| Crystal | Space group | Case | Method | Remark | Result | measured |
|---|---|---|---|---|---|---|
| ThTlAuSe3 | Cmcm | - | HSE06 | - | absorption edge at α = 10 μm⁻¹ 2.877 eV; 589 nm reflectivity 27.52 %; refractive index n (λ = 589 nm) 3.207; optical extinction coefficient at a wavelength of 589 nm 0.000; refractive index n (λ = 193 nm) 1.807; optical extinction coefficient at a wavelength of 193 nm 1.611 | - |
| C₂Cl₁₆Si₆ | P-1, triclinic | - | rVV10 | - | volume per atom 24 Å³/atom | - |
| SrMnNiGe₂ | C2, monoclinic | - | PBEsol+DMFT | - | long-time d-shell moment in the paramagnet (maximum over sites) 2.315 μB; maximum short-time (τ = 0) d-shell moment 2.868 μB | - |
| Ga₄Al₂AsSb₅ | C2, monoclinic | -0.5% (001) biaxial strain | r2SCAN | - | volume per atom 28 Å³/atom | - |
| Cd2ZnS3 | I4/mmm | - | HSE06 | - | calculated band-gap energy 1.0 eV | - |
| ordered Al₀.₅In₀.₅Te₀.₅S₂.₅ | P1, triclinic | - | PBEsol | - | E_f -0.4 eV/atom | - |
| ScIn2B2N5 | R3m | - | HSE06 | - | calculated minimum direct band gap 1.794 eV | - |
| Ca₂Pt₂In | C2/c, monoclinic | +0.5% (100) biaxial strain | SevenNet-0 (machine-learned potential) | - | ΔE vs. the undeformed cell 0.221 meV atom⁻¹; average of the two in-plane principal stresses (tension taken as positive) 0.289 GPa | - |
| layered lithium chromite | - | ferromagnetic (11-20) sheets with alternating magnetization | PBEsol | - | maximum site-projected spin moment 2.233 μB; energy relative to the FM-initialized state -131.9 meV per Cr atom | LiCrO2 (R-3m): ordered moment = 2.68 μB (for Cr, neutron diffraction) |
| Pb5S2SeTe2 | I4mm | at 0.5 GPa | r2SCAN | - | volume per atom 31 Å³/atom | - |
| TlScF₆ | R-3, rhombohedral | - | PBEsol | - | electron effective mass m* 0.87 m_0 | - |
| ethanenitrile (C₂H₃N) | P2₁/c, monoclinic | at 1.5 GPa | rVV10 | without LO-TO splitting | highest optical phonon frequency at Γ 3051 cm^-1 | C2H3N (P21/c) at ambient pressure: highest zone-centre phonon = 3000 cm⁻¹ (81 K, infrared transmission) |